## NbMoS2Se2 (P3m1), neutral Se vacancy (next to 3 Mo), 24-atom cell, from the pure elements
r2SCAN+D3(BJ) results
defect formation energy: 3.36 eV

## ordered Ge₀.₅Si₀.₅O₂ (100) surface (#31), 7.0 Å film
PET-OMAD-S (machine-learned potential) results
γ_surf: 2.42 J m⁻²

## zinc-blende AlAs (F-43m)
RPBE results
average volume per atom: 24.0 Å³ per atom
experiment: volume 22.67 Å³/atom (diffraction)

## Ta₆NiZn (#200), Cd on the Zn site (Cd_Zn), 1 in 4
PET-OMAD-S (machine-learned potential) results
substitution energy E_sub: 0.82 eV

## ordered InSe₀.₅Te₀.₅, 2D sheet
r²SCAN results
computed band gap: 1.55 eV

## GaAl₂As₃ (#156), neutral Ga monovacancy (V_Ga), under +1% of biaxial strain in the (0001) plane ({111} on the underlying cubic axes), 54-atom cell, from the pure elements
GGA-PBEsol results
remark: doubtful
defect formation energy: 3.57 eV

## rock-salt lithium chloride (110) surface (#225), 3.6 Å film
GGA-PBE results
ionization energy: 7.08 eV

## chalcopyrite MgSiN2 (I-42d), (110) surface, 8.1 Å film
HSE06@PBE results
electron affinity: 2.38 eV

## CoCl3 (P63/mcm)
HSE results
computed band gap: 2.97 eV

## GeSi₂N₄ (#6), In on the Ge site (In_Ge) (site 2 of 2), 1 in 4
MACE-MPA-0 (machine-learned potential) results
substitution energy E_sub: 3.24 eV

## NaCl-type yttrium monoantimonide (001) surface, 18.4 Å film
r2SCAN+rVV10 results
work function φ: 4.26 eV

## ordered AlTe₀.₅Se₀.₅ (#160), 2D sheet, 3 layers
LDA results
ionization energy: 5.19 eV

## tin(IV) oxide (0001) surface (#152), 10.4 Å film
LDA results
ionization energy: 7.61 eV
experiment: SnO2 (rutile, P42/mnm): ionisation energy 8.5 eV

## GaAl₃N₃P (112̄0) surface (#156), 8.2 Å film
GGA-PBE results
γ_surf: 0.79 J m⁻²

## antifluorite dimagnesium germanide, neutral Mg monovacancy (V_Mg), 24-atom cell
GGA-PBEsol results
mean outward NN displacement Δr around the defect: 0.033 Å
largest displacement magnitude among host-lattice atoms: 0.125 Å

## ordered Ga₀.₆Al₀.₄As₀.₄Sb₀.₆ (#160)
PET-MAD-S 1.6 (machine-learned potential) results
lowest q = 0 optical phonon frequency ν_opt (minus sign if imaginary): 38.84 cm-1